compound, symmetry, case, method, remark, result, observed
Sr2ZrSnO6, No. 87, "+1.5% (001) biaxial strain, out-of-plane dimension fixed", HSE06@PBE, -, calculated lowest direct bandgap 5.774 eV, -
AgCuAl3, Cm, -, PET-OMAD-S (machine-learned potential), -, GH 33.66 GPa; modulus of elasticity (Hill average) 90.73 GPa; Hill-averaged Poisson ratio 0.348; longitudinal wave speed cL in a polycrystal 5.085 km/s; transverse elastic wave velocity in the polycrystal 2.456 km/s; Debye characteristic temperature from elastic data 333.1 K, -
FeCoNi2, Pmm2, -2.4% biaxial strain in the (100) plane, MEAM (force field), -, mean atomic volume 11.0 Å³ per atom, -
KCu2NbSe4, No. 40, pressure: 4 GPa, DFT (PBE), -, mean atomic volume 23.4 Å³ per atom, KCu2NbSe4 (Ama2) at ambient pressure: volume 25.42 Å³/atom (diffraction)
gaspéite (nickel carbonate), -, spins antiparallel between neighbouring (0001) planes, r2SCAN meta-GGA, -, mean atomic volume 8.9 Å³ per atom, NiCO3 (R-3c): volume 9.05 Å³/atom (diffraction)
Ba2SnTiO6, P4/mmm, +0.5% biaxial strain in the (110) plane, DFT (PBEsol), doubtful, CBM effective mass 0.66 m₀, -
Ge4Te3S, -, "sheet, +1.6% biaxial strain in its plane", PBE0@PBE, -, ionization potential 5.05 eV, -
ordered ZnS0.75Te0.25, No. 8, -, DFT (PBE), -, GH 28.09 GPa; modulus of elasticity (Hill average) 72.77 GPa, -
Hf3TiCN3, P4mm, -2% biaxial strain in the (110) plane, MACE-MPA-0 (machine-learned potential), -, mean atomic volume 11.1 Å³ per atom, -
ordered Hf0.6Zr0.4N, No. 12, -, DFT (PBEsol), -, DOS at the Fermi level 0.312 states/eV per atom, -
low-temperature phase manganese bismuth, No. 194, -, optB88-vdW, -, total magnetic moment per atom 1.71 μB per atom, saturation moment per atom 1.98 μB (low-temperature phase)
Mo4S3Te5, Pm, -1.5% biaxial strain in the (001) plane, PBE+D3(BJ), -, mean atomic volume 21.3 Å³ per atom, -
Pd2Cu3, No. 123, -, DFT-LDA, doubtful, N(E) within ~0.2 eV of EF 0.400 states/eV per atom, -
TaVS5, No. 107, pressure: 4.5 GPa, DFT (PBEsol), -, relative volume variation -8.460 %, -
SnHfO4, No. 65, -, DFT (PBEsol), -, B0 201 GPa, -
Al3AsSb2, No. 156, -, DFT (PBEsol), -, cell parameter a 4.248 Å; cell length c 10.42 Å; calculated density 4.073 g/cm3; ⟨dNN⟩ 2.564 Å; minimum distance from As to its nearest neighbors 2.468 Å; first-shell As bond distance (max.) 2.555 Å, -
YInSc5N7, Cm, +2% biaxial strain in the (001) plane, DFT (PBE), -, mean atomic volume 12.6 Å³ per atom, -
In5GaSb6, C2/m, -, rSCAN, doubtful, N(E) within ~0.4 eV of EF 0.516 states/eV per atom, -
Ge4SSe2Te, Pm, +1.5% uniaxial strain along [010], HSE06@PBE, -, calculated lowest direct bandgap 0.868 eV, -
Ag5PS4Cl2, No. 38, +3% [001] uniaxial strain, r2SCAN meta-GGA, -, mean atomic volume 21.7 Å³ per atom, unstrained Ag5PS4Cl2 (Amm2): volume 21.53 Å³/atom (diffraction)
half-Heusler ZrCoAs, -, -, TASK, -, CBM effective mass 1.91 m₀, -
ordered Sc0.5Ga0.5N, No. 33, -, DFT (PBEsol), -, calculated Eg 3.21 eV, -
HfCd3, I4/mmm, -, r2SCAN meta-GGA, -, N(E) within ~0.2 eV of EF 0.388 states/eV per atom, -
Ti2Pt3S2Se8, No. 164, -, GFN1-xTB (tight binding), without LO-TO splitting, maximum zone-center phonon frequency (no LO-TO splitting) 257 cm^-1, -
ordered Sn1.5Si0.5C, No. 156, -, r2SCAN+rVV10, -, ΔHf 0.46 eV atom⁻¹, -
RbK5Br6, No. 12, -, MACE-MPA-0+D3(BJ) (machine-learned potential), -, ΔHf -2.02 eV atom⁻¹, -
ordered In0.5Al0.5P, No. 156, -, DFT (PBE), without LO-TO splitting, maximum zone-center phonon frequency (no LO-TO splitting) 401 cm^-1, -
In2NAs, No. 160, "biaxial ε∥ = -1.5%, (11-20) plane", optB88-vdW, -, calculated Eg 0.00 eV, -
LiNbO3 (lithium niobate), No. 63, -, DFT (PBE), -, relative energy vs. the R3c polymorph 103.5 meV/atom, -
ordered Zr0.5Ti0.5O2, No. 12, "biaxial ε∥ = -0.75%, (010) plane", DFT (PBEsol), -, lowest ω_opt(Γ) (< 0 if imaginary) 102.2 cm^-1, -
LaCu2InO4, No. 12, "+2% (001) biaxial strain, out-of-plane dimension fixed", SevenNet-0 (machine-learned potential), -, strain energy Es 9.500 meV/atom; half-trace of the in-plane stress tensor (compression negative) 4.460 GPa, -
Co2PtPd, Pmmm, -, SevenNet-0 (machine-learned potential), -, mean atomic volume 13.5 Å³ per atom, -